{"compound": "In₂Al₅GaTe₄S₄", "space_group": "Cm", "system": "ε_biax = +3.6% in the (100) plane, all other strains zero", "method": "B3LYP", "calculated smallest direct gap [eV]": 1.309}
{"compound": "Ga₂B₆N₅P₃", "space_group": "P3m1", "system": "lattice parameters set to Al₂B₆N₅P₃ values", "method": "GFN1-xTB (tight binding)", "calculated smallest direct gap [eV]": 1.001}
{"compound": "W₃S₂Se₂Te₂", "space_group": "P3m1", "system": "P = 0.5 GPa", "method": "CAM-B3LYP", "remark": "doubtful: the step to a band edge, which was taken from another method's bands, may not hold here", "calculated smallest direct gap [eV]": 4.560}
{"compound": "half-Heusler HfNiSn", "space_group": "F4̄3m", "method": "WC", "calculated smallest direct gap [eV]": 1.102}
{"compound": "Ba₄SbTe₂I", "space_group": "I4/mmm", "method": "DD-PBE0", "calculated smallest direct gap [eV]": 1.372}
{"compound": "AuCl3", "space_group": "P21/c", "system": "+3% biaxial strain in the (001) plane", "method": "r2SCAN+rVV10", "calculated smallest direct gap [eV]": 1.502}
{"compound": "CdHg₂S₂Se", "space_group": "Cmc2₁", "method": "r2SCAN", "calculated smallest direct gap [eV]": 0.250}
{"compound": "LiTaO₃", "space_group": "Pnma", "system": "P = 3 GPa", "method": "SG4", "calculated smallest direct gap [eV]": 2.736, "observed": "LiTaO3 (R3c) at ambient pressure: smallest direct gap = 4.9 eV (298 K)"}
{"compound": "β-acetonitrile (C₂H₃N)", "method": "HSE06+D3", "calculated smallest direct gap [eV]": 8.418}
{"compound": "AlBiSiS", "space_group": "P3m1", "method": "r2SCAN+D3(BJ)", "calculated smallest direct gap [eV]": 0.514}
{"compound": "Zr₂SnSe₆", "space_group": "P3̄1m", "method": "HSE06+D3(BJ)", "calculated smallest direct gap [eV]": 0.835}
{"compound": "Hg₂Be₄Se₃Te₃", "space_group": "P3m1", "method": "GW (G0W0@HSE06)", "calculated smallest direct gap [eV]": 0.893}
{"compound": "Hf₃TiS₅Se₃", "space_group": "P3m1", "method": "HSE03", "calculated smallest direct gap [eV]": 0.633}
{"compound": "C20H8S2", "space_group": "P21/c", "system": "at 1.5 GPa", "method": "r2SCAN+D3(BJ)", "calculated smallest direct gap [eV]": 1.941}
{"compound": "Ag₄WO₅", "space_group": "I4/m", "system": "(001) plane strained biaxially by -2%", "method": "HSE06", "calculated smallest direct gap [eV]": 0.644}
{"compound": "K₃In₂Br₅", "space_group": "I4/mmm", "system": "(100) plane strained biaxially by -2.4%", "method": "HSE06", "calculated smallest direct gap [eV]": 2.225}
{"compound": "Mg2LaTaO6", "space_group": "R-3", "system": "at 2.5 GPa", "method": "AM05", "calculated smallest direct gap [eV]": 4.340}
{"compound": "C₂₀H₁₇N₃O₃", "space_group": "P1", "system": "P = 4 GPa", "method": "DD-RSH-CAM", "calculated smallest direct gap [eV]": 5.333}
{"compound": "ZnP₂", "space_group": "Pna2₁", "method": "M05-2X", "calculated smallest direct gap [eV]": 4.539, "observed": "ZnP2 (P41212): smallest direct gap = 2.46 eV (optical spectra)"}
{"compound": "C₄H₈N₂O₂S", "space_group": "P1̄", "method": "HSE06+D3", "calculated smallest direct gap [eV]": 3.608}
{"compound": "Ga₅N₃O₃", "space_group": "Pmm2", "method": "GW (G0W0@r2SCAN)", "calculated smallest direct gap [eV]": 3.489}
{"compound": "CdBe3S3Se", "space_group": "Amm2", "method": "LAK", "calculated smallest direct gap [eV]": 2.626}
{"compound": "Cd7Se5Te2", "space_group": "R3m", "method": "HSE06", "calculated smallest direct gap [eV]": 0.962}
{"compound": "C₄Cl₃CoO₄Si", "space_group": "R3", "system": "uniaxial strain ∥ [112̄0]: +1.5%", "method": "rVV10", "calculated smallest direct gap [eV]": 3.412}
{"compound": "SrCaPb₂S₄", "space_group": "Imma", "method": "r2SCAN0", "calculated smallest direct gap [eV]": 3.733}
{"compound": "Cd₆TeS₅", "space_group": "P31m", "method": "HSE06", "calculated smallest direct gap [eV]": 1.984, "hole mass (harmonic mean over directions) [m_e]": 0.412}
{"compound": "famatinite-type In3GaAs4", "space_group": "I-42m", "system": "+1.5% uniaxial strain along [001]", "method": "CAM-B3LYP", "calculated smallest direct gap [eV]": 2.485, "observed": "unstrained In0.75Ga0.25As (alloy, F-43m): band gap = 0.57 eV (12 K, band-to-band photoluminescence peak)"}
{"compound": "COSe", "space_group": "R3m", "method": "r2SCAN+rVV10", "calculated smallest direct gap [eV]": 4.347}
{"compound": "C₁₆H₂₂O₈", "space_group": "P1̄", "system": "P = 3 GPa", "method": "evGW@r2SCAN", "calculated smallest direct gap [eV]": 5.920}
{"compound": "2H-LiTaS₂", "system": "uniaxial strain ∥ [11̄00]: -0.5%", "method": "HSE06@PBE", "calculated smallest direct gap [eV]": 2.071}
{"compound": "2H delafossite CuAlO₂", "system": "under +6.75% shear between [11̄00] and [0001]", "method": "HSE06", "calculated smallest direct gap [eV]": 4.016, "energy relative to the unstrained cell [meV/atom]": 4.976, "shear stress [GPa]": 2.373}
{"compound": "B₂SbAs", "space_group": "Cm", "system": "+3% axial strain along [100] at fixed cross-section", "method": "HSE06", "calculated smallest direct gap [eV]": 1.173, "hole mass (harmonic mean over directions) [m_e]": 0.278, "uniaxial stress, positive in tension [GPa]": 7.946}